DFT results

cadmium metaniobate (CdNb2O6) in No. 12, (001)-plane biaxial strain: -3.6%, cell clamped out of plane | HSE06 hybrid DFT | photon energy at which the absorption coefficient reaches 10 μm⁻¹ 5.479 eV | R(589 nm) 13.19 % | refractive index at a wavelength of 589 nm 2.140 | extinction coefficient at 589 nm 0.000 | refractive index at a wavelength of 193 nm 3.002 | extinction coefficient at 193 nm 1.010
Pb2Sn2Se3Te in P4mm | LAK | direction-averaged hole mass m_h (harmonic mean) 0.227 m_e
Mg4Nb2O9 in P321, P321 order with 50% unlike pairs | MACE-MPA-0 (machine-learned potential) | frequency of the lowest Γ-point optical mode (negative values denote imaginary frequencies) 27.33 cm^-1
carbon diselenide (CSe2) in No. 205, at 1.5 gigapascals | HSE06 hybrid DFT | computed E_g 2.86 eV
PbSbSe2I in C2/m | SevenNet-0 (machine-learned potential) | heat of formation -0.46 eV atom⁻¹
C26H16 in No. 2 | r2SCAN+D3(BJ) | V/N 8.9 Å³ per atom; vs experiment: volume = 9.28 Å³/atom (123 K, diffraction)
CoCu5Pd3 in Imm2, at 5 GPa | CHGNet 0.3.0 (machine-learned potential) | V/N 12.6 Å³ per atom
Cd4ZnS3Se2 in No. 160 | DFT (PBEsol) | V/N 25.0 Å³ per atom
Ta2Al3 in Cmcm, at 15 GPa | r2SCAN meta-GGA | unit-cell edge length a 2.758 Å | b-axis lattice constant 25.14 Å | c lattice constant 4.321 Å | volumetric mass density 9.819 g/cm3 | average nearest-neighbor distance 2.577 Å | minimum distance from Ta to its nearest neighbors 2.668 Å
ZnBaSi in No. 194 | MACE-MPA-0 (machine-learned potential) | heat of formation -0.37 eV atom⁻¹
RuSrTeO6 in No. 149 | DFT (PBEsol) | elastic tensor component C44 40.95 GPa | maximum local spin moment 1.232 Bohr magnetons | Poisson's ratio (Hill) 0.307 | longitudinal sound speed in the polycrystalline material 5.442 km s⁻¹ | v_t (polycrystal) 2.873 km s⁻¹ | Debye characteristic temperature from elastic data 396.0 K
LiPtPd2 in P4/mmm | RPA@r2SCAN | heat of formation -0.29 eV atom⁻¹
Mo2W2SSe7 in No. 156, +1.5% biaxial strain parallel to (0001) | GFN1-xTB (tight binding) (remark: doubtful: it relaxed to a cell whose proportions differ from the given one's by over 8%) | computed E_g 0.27 eV
CoHgS2 in No. 166 | MACE-MPA-0 (machine-learned potential) (remark: doubtful: it relaxed to a cell whose proportions differ from the given one's by over 8%) | V/N 20.0 Å³ per atom
ordered Sn0.25Ge0.75 in No. 122 | LAK | density of electronic states g(E) within roughly 0.2 eV on either side of the Fermi level 0.006 states/eV per atom
ordered LuTe0.5S0.5 in No. 166 | r2SCAN meta-GGA | Debye characteristic temperature from elastic data 238.5 K
NiCoCaGe2 in No. 119, -1% biaxial strain parallel to (001) | HSE06 hybrid DFT | computed E_g 0.00 eV
TaK2Br6 in No. 225, uniaxially strained by +2.4% along [110], zero transverse strain | r2SCAN meta-GGA | computed E_g 0.00 eV
cadmium bromide (CdBr2), sheet, uniaxial strain ε_yy = -1%, y in-plane and ⊥ shortest lattice vector | BLYP | frequency of the lowest Γ-point optical mode (negative values denote imaginary frequencies) 61.84 cm^-1
C3H6N8O6 in P-1 | r2SCAN+D3(BJ) (remark: doubtful: two programs disagree under rVV10) | b-axis lattice constant 7.516 Å; vs experiment: a = 6.401, b = 7.644, c = 10.107 Å (single crystal, 298 K, single-crystal X-ray diffraction, on the paper's own axes)
gamma-trititanium pentoxide, applied [010]–[100] shear of +4.5% | MS-PBEl | computed E_g 0.00 eV; vs experiment: unstrained Ti3O5 (C2/m): band gap = 0.14 eV
potassium uranate (K2UO4) in No. 65 | HSE06 hybrid DFT | computed E_g 4.02 eV
europium hydride chloride (EuHCl) in No. 129, uniaxial [110] strain of +1% | PBEsol+U | magnetic moment per atom 2.33 μB per atom
HfK2HF5 in No. 38 | rSCAN | photon energy at which the absorption coefficient reaches 10 μm⁻¹ 5.787 eV | R(589 nm) 5.448 % | refractive index at a wavelength of 589 nm 1.609 | extinction coefficient at 589 nm 0.000 | refractive index at a wavelength of 193 nm 1.539 | extinction coefficient at 193 nm 0.806
tetragonal perovskite SRO in No. 140, +1.2% biaxial strain parallel to (100) | r2SCAN meta-GGA | V/N 12.3 Å³ per atom; vs experiment: unstrained SrRuO3 (Pnma): volume = 12.08 Å³/atom (diffraction)
MgRuIn in Amm2 | r2SCAN meta-GGA | volumetric mass density 7.812 g/cm3 | average nearest-neighbor distance 2.767 Å | unit-cell edge length a 4.415 Å | b-axis lattice constant 3.362 Å | c lattice constant 13.76 Å | average nearest-neighbor distance at the 10-coordinate In site 2.848 Å
WNbV2C3 in R3m | r2SCAN meta-GGA | heat of formation -0.44 eV atom⁻¹
NaLuTe2 in P-6m2 | PET-OMAD-S (machine-learned potential) | V/N 29.4 Å³ per atom
AgMg2F5 in No. 63, -1% biaxial strain parallel to (001) | r2SCAN+D4 | computed direct gap E_g,dir 2.784 eV
AlB2-type plutonium diboride, uniaxial [0001] strain of +2% | r2SCAN meta-GGA (remark: not the ground state) | magnetic moment per atom 1.48 μB per atom
RuNb3 in No. 223, uniaxial [111] strain of -0.5% | r2SCAN+rVV10 | density of electronic states g(E) within roughly 0.2 eV on either side of the Fermi level 0.662 states/eV per atom | E_strain 0.217 meV atom⁻¹ | σ (uniaxial, tension positive) -0.828 GPa
C7H4NiO2S7 in No. 15, at 4 gigapascals | MACE-MPA-0+D3(BJ) (machine-learned potential) | V/N 13.6 Å³ per atom; vs experiment: C7H4NiO2S7 (C2/c) at ambient pressure: volume = 15.38 Å³/atom (diffraction)